DFT results

Q: What does DFT-PBE give for orthorhombic MnSiB in Pmn2₁?
A: The calculated density is 4.96 g/cc, the signed distance to the hull of all other phases (positive above) is 302 meV atom⁻¹, the cohesive energy per atom is 4.99 eV/atom and the electronic DOS g(E_F) is 0.33 per eV per atom.

Task: estimate the DFT-PBE result for orthorhombic KNi₂P in Pmmn.
Answer: enthalpy of formation -0.38 eV/atom

Task: estimate the DFT-PBE result for rhombohedral CsPrTe₂ in R3̄m.
Answer: enthalpy of formation -1.16 eV/atom

Q: What does DFT-r2SCAN give for tetragonal Mo₂B in I4/mcm (spin polarization neglected)?
A: The bulk modulus B is 305 GPa.
In experiments on Mo2B (I4/mcm), the bulk modulus is 310 GPa (powder, XRD in a diamond anvil cell to 40 GPa).

Q: What does DFT-HSE06 give for CsI in Fm-3m?
A: The calculated band gap is 4.86 eV.
Measurements on CsI (B2 (CsCl type), Pm-3m) find a band gap of 6.4 eV (at zero pressure).

Q: What does r²SCAN+D4 give for orthorhombic ordered AuBr₀.₂₅Cl₀.₇₅ in Pmm2?
A: The calculated density is 7.78 g/cc and the signed distance to the hull of all other phases (positive above) is 14 meV atom⁻¹.

Q: What does DFT-r2SCAN give for orthorhombic KBa₂Ta₃O₁₀ in Amm2?
A: The magnetic moment per atom is 0.00 μ_B/atom.

Task: estimate the DFT-r2SCAN result for monoclinic Cs₂Zn₃N₂S in C2/c.
Answer: calculated density 4.55 g/cc, signed distance to the hull of all other phases (positive above) 91 meV atom⁻¹ and cohesive energy per atom 2.68 eV/atom

Task: estimate the r²SCAN+rVV10 result for orthorhombic MgI₂ in Pnnm.
Answer: magnetic moment per atom 0.00 μ_B/atom

Q: What does DFT-r2SCAN give for trigonal Li₃NiGa₂ in P3m1?
A: The calculated density is 4.69 g/cc, the signed distance to the hull of all other phases (positive above) is 42 meV atom⁻¹, the cohesive energy per atom is 2.80 eV/atom and the electronic DOS g(E_F) is 0.28 per eV per atom.

Task: estimate the r²SCAN+U result for trigonal BaCoTeO₆ in P312.
Answer: calculated smallest direct gap 1.92 eV

Q: What does DFT-HSE06 give for trigonal Tl₅InTe₃ in P31m?
A: The calculated smallest direct gap is 0.21 eV.

Task: estimate the PBE0 result for SrCa2WO6 in Pc.
Answer: calculated band gap 5.54 eV

Task: estimate the an optimally tuned hybrid (PBE-based, with a spin-orbit correction) result for wolframite-type GaTaO₄.
Answer: excess of the minimum direct energy gap over E_g as predicted by the optimally tuned hybrid 0.21 eV

Q: What does DFT-HSE06 give for orthorhombic CdBeTe₂ in Pna2₁?
A: The calculated smallest direct gap is 2.68 eV.

Q: What does DFT-HSE06 give for rhombohedral TlRh₂SbO₆ in R3̄?
A: The calculated smallest direct gap is 3.61 eV.

Q: What does r²SCAN+rVV10 give for monoclinic RbMo₃O₉ in C2/m?
A: The mean atomic volume is 13.8 Å^3/atom.

Q: What does DFT-PBE give for witherite (BaCO₃)?
A: The enthalpy of formation is -2.29 eV/atom.
In experiments on it, the formation enthalpy is -1213 kJ/mol (witherite, 298 K).

Q: What does DFT-r2SCAN give for Mn3Ni4Al in Im-3m?
A: The magnetic moment per atom is 1.85 μ_B/atom.

Task: estimate the r²SCAN+U result for KCrF4 in Cmcm.
Answer: calculated density 3.10 g/cc and signed distance to the hull of all other phases (positive above) -20 meV atom⁻¹

Q: What does DFT-r2SCAN give for LiBaBi in P63/mmc?
A: The bulk modulus (K) is 29 GPa, the G is 23 GPa and the elastic modulus (E) is 55 GPa.

Task: estimate the DFT-PBE result for Dion–Jacobson perovskite RbSr₂Nb₃O₁₀.
Answer: calculated band gap 1.60 eV

Q: What does DFT-PBE give for hexagonal TiOsP in P6̄2m?
A: The calculated density is 10.62 g/cc, the signed distance to the hull of all other phases (positive above) is 19 meV atom⁻¹, the cohesive energy per atom is 6.56 eV/atom and the electronic DOS g(E_F) is 0.85 per eV per atom.

Q: What does r²SCAN+U give for LiNi3O3F in P4/mmm?
A: The enthalpy of formation is -1.56 eV/atom.